{"compound": "Co4Pd3Ni", "space_group": "Amm2", "system": "(001) biaxial strain, ε = -3%", "method": "PBEsol", "lattice constant a [Å]": 2.530, "lattice constant b [Å]": 13.92, "lattice constant c [Å]": 5.363, "density [g/cm³]": 10.79, "mean distance to the nearest neighbour [Å]": 2.468, "shortest distance from Pd to its first shell of neighbours [Å]": 2.460}
{"compound": "CdSbGaS4", "space_group": "I-4", "method": "PBEsol", "lattice constant a [Å]": 5.487, "lattice constant c [Å]": 11.40, "density [g/cm³]": 4.180, "mean distance to the nearest neighbour [Å]": 2.378}
{"compound": "MgZn3SnO6", "space_group": "R3m", "system": "+1% uniaxial strain along [1-100]", "method": "PBE", "lattice constant a [Å]": 3.405, "lattice constant c [Å]": 40.86, "density [g/cm³]": 5.324, "mean distance to the nearest neighbour [Å]": 2.025, "shortest distance from Zn to its first shell of neighbours [Å]": 2.012, "longest distance from Zn to its first shell of neighbours [Å]": 2.280}
{"compound": "MnTiO4", "space_group": "Cmmm", "system": "(100) biaxial strain, ε = +0.8%", "method": "LDA", "lattice constant a [Å]": 6.261, "lattice constant b [Å]": 6.383, "lattice constant c [Å]": 2.887, "density [g/cm³]": 4.801, "mean distance to the nearest neighbour [Å]": 1.882, "shortest distance from O to its first shell of neighbours [Å]": 1.873}
{"compound": "Ba2ZrTiO6", "space_group": "P4/mmm", "method": "PBE", "lattice constant a [Å]": 5.823, "lattice constant c [Å]": 4.154, "density [g/cm³]": 6.009, "mean distance to the nearest neighbour [Å]": 2.203, "shortest distance from Ba to its first shell of neighbours [Å]": 2.911, "longest distance from Ba to its first shell of neighbours [Å]": 2.925}
{"compound": "CdCoO2", "space_group": "Pbam", "method": "PBE+U", "lattice constant a [Å]": 5.578, "lattice constant b [Å]": 11.34, "lattice constant c [Å]": 3.337}
{"compound": "SrZn2Sb2", "space_group": "P-3m1", "system": "under uniaxial strain of -3% in the [11-20] direction", "method": "r2SCAN", "lattice constant a [Å]": 4.502, "lattice constant c [Å]": 7.792, "density [g/cm³]": 5.717, "mean distance to the nearest neighbour [Å]": 2.804, "shortest distance from Zn to its first shell of neighbours [Å]": 2.673, "longest distance from Zn to its first shell of neighbours [Å]": 2.803, "experimental value": "unstrained SrZn2Sb2 (P-3m1): a = 4.5, c = 7.716 Å (polycrystal, powder X-ray diffraction)"}
{"compound": "olivine magnesium orthosilicate", "system": "P = 6 GPa", "method": "PBEsol", "lattice constant a [Å]": 10.00, "lattice constant b [Å]": 5.891, "lattice constant c [Å]": 4.717, "density [g/cm³]": 3.362, "mean distance to the nearest neighbour [Å]": 1.748, "shortest distance from Mg to its first shell of neighbours [Å]": 2.009, "experimental value": "Mg2SiO4 (Pnma): a = 10.18, b = 5.976, c = 4.746 Å (77 K, diffraction, on the paper's own axes); Mg2SiO4 (olivine, Pnma) at ambient pressure: density 3.22 g/cm³"}